At the r2SCAN+U+rVV10 level, Fe(OH)2 (P21) shows a V/N of 8 Å3/atom. In experiments on Fe(OH)2 (Cmcm), the volume is 7.45 Å³/atom (diffraction).
According to DFT-HSE06, Na2LiSe3 (P1) has a net spin moment of 0.0 Bohr magnetons per atom.
According to DFT-r2SCAN, Cs2K2IrO4 (C2/m) has a calculated density of 5.10 g/cm³, an energy relative to the most stable decomposition products of 5 meV per atom and a cohesive energy (E_coh) of 3.76 eV atom⁻¹.
At the DFT-PBE level, Zr2Al3C4 (P63/mmc) shows a G-modulus of 150.3 GPa and a modulus of elasticity of 357 GPa. In experiments on Zr2Al3C4 (P63mc), the shear modulus is 152 GPa (ceramic) and the Young's modulus is 362 GPa (ceramic).
At the r2SCAN+rVV10 level, Cu4SiS4 (P-43m) shows a V/N of 16 Å3/atom.
According to optB86b-vdW, SnS (P63mc) has a V/N of 26 Å3/atom. Experimentally, SnS (Pnma) has a volume of 24.54 Å³/atom (diffraction).
At the DFT-r2SCAN level, B2 KF shows a calculated band gap of 7.7 eV. Experiment gives KF (rocksalt, Fm-3m) a band gap of 10.7 eV.
At the DFT-r2SCAN level, YMn2As2 (I4/mmm) shows a V/N of 19 Å3/atom.
According to DFT-HSE06, SrCrO2 (P4/mmm) has a calculated band gap of 1.9 eV.
According to DFT-HSE06, Ba2CuO2Br (R-3m) has a calculated band gap of 3.8 eV.
At the DFT-PBE level, perovskite SmNiO3 (Pnma) shows a calculated density of 7.65 g/cm³, an energy relative to the most stable decomposition products of -38 meV per atom and an electronic density of states at the Fermi level N(EF) of 0.22 per eV per atom.
According to r2SCAN+rVV10, ScH2(BH4) (Pban) has a net spin moment of 0.0 Bohr magnetons per atom.
At the r2SCAN+rVV10 level, KCaBr3 (Pnma) shows a net spin moment of 0.0 Bohr magnetons per atom.
According to DFT-HSE06, NaAuC2 (P4/mmm) has a calculated band gap of 1.8 eV.
At the r2SCAN+U level, Ni6V2O11 (R-3) shows a calculated density of 4.67 g/cm³.
At the DFT-PBE level, BaSrAuAs (F-43m) shows a calculated density of 6.83 g/cm³, an energy relative to the most stable decomposition products of 25 meV per atom and a cohesive energy (E_coh) of 3.34 eV atom⁻¹.